Calculated properties

| formula | symmetry | case | method | computed min. direct gap [eV] | lab value |
|---|---|---|---|---|---|
| matlockite-type BaFCl | P4/nmm | +1.6% biaxial strain in the (001) plane | HSE06@PBE | 6.938 | - |
| TlGeI3 | R3m | constrained to the CsGeI3 lattice | DFT-LDA | 0.383 | - |
| 1T-HfSe2 | P-3m1 | +3% (0001) biaxial strain, out-of-plane dimension fixed | HSEsol | 1.961 | unstrained HfSe2 (1T, P-3m1): smallest direct gap = 2.02 eV (reflectivity) |
| InAlSb2 (indium aluminum antimonide) | P-4m2 | - | HSE06 hybrid DFT | 1.225 | - |